Compound, Symmetry, System, Functional, Remark, Result, experiment
AlAu5Zn4, P4/mmm, "Ni substituting for Zn (next to 1 Al, 8 Au and 5 Zn), on 1 of 16 sublattice sites", PBEsol, -, electronic density of states near the Fermi level (within about 0.4 eV) 0.256 states/eV per atom, -
Mn3Fe2Co, -, "(010) film, about 8 Å thick (on the ordered crystal's own axes), with Ni for the outermost Mn", PBEsol, doubtful, E_vac − EF 4.92 eV, -
Ag2Mg5Zn, Pbam, "neutral vacancy on the Zn sublattice, supercell size: 32 atoms", r2SCAN, -, electronic density of states near the Fermi level (within about 0.4 eV) 0.292 states/eV per atom, -
Al4Ca3Pd4, I-42m, "neutral vacancy on the Pd sublattice, supercell size: 33 atoms", rMS-RPBEl, -, electronic density of states near the Fermi level (within about 0.4 eV) 0.451 states/eV per atom, -
SrRuO3, R-3m, -, SevenNet-0 (machine-learned potential), -, G_VRH 16.03 GPa; polycrystalline Young's modulus (Hill) 45.85 GPa; C11 159.1 GPa; C12 83.49 GPa; C13 83.08 GPa; C33 171.0 GPa, "SrRuO3 (Pnma): shear modulus = 60.1 GPa (sound velocities), Young's modulus = 161 GPa (sound velocities)"
GaAlBi2, R3m, "(11-20) surface, 11.2 Å film", HSE06, -, ionization energy 4.49 eV, -
Ga2NTi6, P4/mmm, "Hg substituting for Ga, on 1 of 8 sublattice sites", PBEsol, -, electronic density of states near the Fermi level (within about 0.4 eV) 1.023 states/eV per atom, -
PdAuSnSb, -, "(11-20) film, about 8 Å thick, with Si for the outermost Sn", optPBE-vdW, -, E_vac − EF 4.76 eV, -
(100)-oriented Al3Ga2O8 surface, C2/m, 9.0 Å thick film, PBEsol, -, E_vac − EF 6.99 eV, -
Al2In3N8Sc3, P3m1, "neutral In antisite on the Al site (site 2 of 2), supercell size: 32 atoms", HSE06, -, calculated largest gap near EF 2.664 eV; calculated HOMO-LUMO gap 2.664 eV, -
FeIr8Ru2, Cm, -, PBEsol, not the ground state, net spin moment 0.19 μB/atom, -
Y3Pd2Al7, R-3m, -, optB88-vdW, -, electronic density of states near the Fermi level (within about 0.4 eV) 0.491 states/eV per atom, -